First-principles data

cubic LaAlO3 by r2SCAN meta-GGA => calculated minimum vertical band gap 4.139 eV [measured: LaAlO3 (R-3c): band gap = 5.6 eV (single crystal, optical measurement)]
La4PTe2S [P2/m] by r2SCAN meta-GGA => volume 30.3 A^3/atom
rhombohedral YSc4N5 [R-3m, rhombohedral] by MACE-MPA-0 (machine-learned potential) => G_VRH 150.1 GPa, E_Hill 352.9 GPa, elastic constant C11 380.1 GPa, elastic constant C12 82.68 GPa, elastic constant C13 75.35 GPa, elastic constant C33 404.9 GPa
tetragonal TiFe2Zn [P4/mmm, tetragonal] by WC (remark: doubtful) => electronic DOS in a window of about ±0.2 eV centered on the Fermi energy 0.870 states/eV per atom, Fermi-surface average of vF 2.000 10⁵ m/s, spin polarization P close to the Fermi level -59.95 %, largest local spin magnetic moment μ_spin 1.767 μB